Within WC, orthorhombic GaScYN3 in Imm2, orthorhombic is found to have a hole mass (harmonic mean over directions) of 0.572 m_e. orthorhombic CoMnLa in Imma, orthorhombic (under biaxial strain of -3% in the (001) plane) was studied in PBE, where its lattice constant a equals 5.238 Å, its lattice constant b equals 5.270 Å, its lattice constant c equals 7.373 Å, its density equals 8.249 g/cm³, its mean distance to the nearest neighbour equals 2.754 Å and its shortest distance from La to its first shell of neighbours equals 3.028 Å. Within r2SCAN, Hf3Fe6Sn2C in P-3m1 (remark: doubtful: it includes the strain energy of another functional's geometry) is found to have a formation energy of 0.37 eV per atom. tetragonal Bi3Eu in P4/mmm, tetragonal was studied in PBEsol (remark: doubtful: the k-mesh, or the interpolation on it, may be too coarse), where its mean distance to the nearest neighbour equals 3.462 Å, its lattice constant a equals 4.896 Å and its lattice constant c equals 4.975 Å. orthorhombic Hf2InLiO6 in Pmm2, orthorhombic (at 12 gigapascals) was studied in PBEsol, where its longest distance from O to its first shell of neighbours equals 2.374 Å and its change in volume equals -12.47 %. rhombohedral HfAl2SrO6 in R32, rhombohedral (at 16 gigapascals) was studied in HSE06@PBE, where its theoretical band gap equals 5.90 eV. Within PBEsol, FeCo2NiB4 in Pm is found to have a lattice constant a of 3.902 Å, a lattice constant b of 3.048 Å, a lattice constant c of 5.105 Å, a density of 7.540 g/cm³, a mean distance to the nearest neighbour of 1.947 Å and a β of the conventional cell of 91.01 °. Al3GaS6 in R3 was studied in LDA, where its electron effective mass equals 0.72 electron masses. Within HSE06, Pb4SSe3 in P4/mmm (-3% uniaxial strain along [001]) is found to have a theoretical band gap of 0.40 eV. monoclinic Co3TaTi2 in Cm, monoclinic (uniaxially strained by -2.4% along [001]) was studied in rev-vdW-DF2, where its density of states within about 0.4 eV of the Fermi level equals 1.004 states/eV per atom. trigonal ordered ZnS0.5Se0.5 in P3m1, trigonal (under biaxial strain of +3% in the (0001) plane) was studied in r2SCAN, where its energy relative to the unstrained cell equals 16.11 meV/atom and its mean in-plane stress, positive in tension equals 3.847 GPa. Within PBE, Ti2CrN3 in Immm is found to have a density of 5.628 g/cm³, a mean distance to the nearest neighbour of 2.080 Å, a lattice constant a of 2.986 Å, a lattice constant b of 4.217 Å, a lattice constant c of 8.891 Å and a mean distance from the Ti site to its 6 nearest neighbours of 2.111 Å. hexagonal germanium(IV) oxide (under biaxial strain of +1.2% in the (0001) plane) was studied in PET-MAD-S 1.6+D3(BJ) (machine-learned potential), where its volume equals 13.6 Å³ per atom. Measurements on unstrained GeO2 (P3221) find a volume of 13.53 Å³/atom (diffraction). high tridymite (silicon(IV) oxide) (under biaxial strain of -2.4% in the (0001) plane) was studied in PBEsol, where its electron effective mass equals 0.60 electron masses. Measurements on SiO2 (amorphous) find an electron mass of 0.5 m_e (film, tunnelling effective mass, thermally grown thin oxide, Fowler-Nordheim tunnelling). Within PBE, hexagonal MgAg4Ge in P-6m2, hexagonal is found to have a volume of 18.1 Å³ per atom. AlTaO4 in P1 was studied in PBE, where its formation energy equals -2.83 eV per atom. Within r2SCAN, trigonal HfZrCrN3 in P3m1, trigonal is found to have a density of states within about 0.4 eV of the Fermi level of 0.255 states/eV per atom and a largest spin moment on one atom of 2.387 μB. Within PBEsol, rhombohedral AuPd in R-3m, rhombohedral (under biaxial strain of +1.6% in the (0001) plane) is found to have a volume of 16.0 Å³ per atom. Within PBE, rhombohedral Au3Pb2Sb3O8 in R32, rhombohedral is found to have a density of 9.742 g/cm³, a mean distance to the nearest neighbour of 2.277 Å, a lattice constant a of 8.932 Å, a lattice constant c of 11.09 Å and a mean distance from the Pb site to its 8 nearest neighbours of 2.754 Å. trigonal ZnCuMgO3 in P3m1, trigonal was studied in PBEsol, where its elastic constant C13 equals 96.13 GPa, its elastic constant C33 equals 195.3 GPa, its elastic constant C44 equals 29.59 GPa and its largest spin moment on one atom equals 0.254 μB. Within MACE-MPA-0 (machine-learned potential), tetragonal In2MnSr in I4/mmm, tetragonal (remark: not the ground state) is found to have a shear modulus (Hill average) of 17.01 GPa, a Young's modulus (Hill average) of 43.32 GPa, an elastic constant C11 of 69.66 GPa, an elastic constant C12 of 17.56 GPa, an elastic constant C13 of 26.08 GPa and an elastic constant C33 of 30.15 GPa. Within LDA, ZrMoN2 in P4/mmm (on the lattice of ZrTiN2) is found to have a theoretical band gap of 0.00 eV. orthorhombic VWC2 in Pmm2, orthorhombic (under biaxial strain of +2% in the (001) plane) was studied in PBEsol, where its longest distance from C to its first shell of neighbours equals 2.188 Å and its strain normal to the (001) plane equals -1.420 %. Within PBE+U, monoclinic Mo2CrAgO8 in C2/c, monoclinic is found to have a formation energy of -1.86 eV per atom.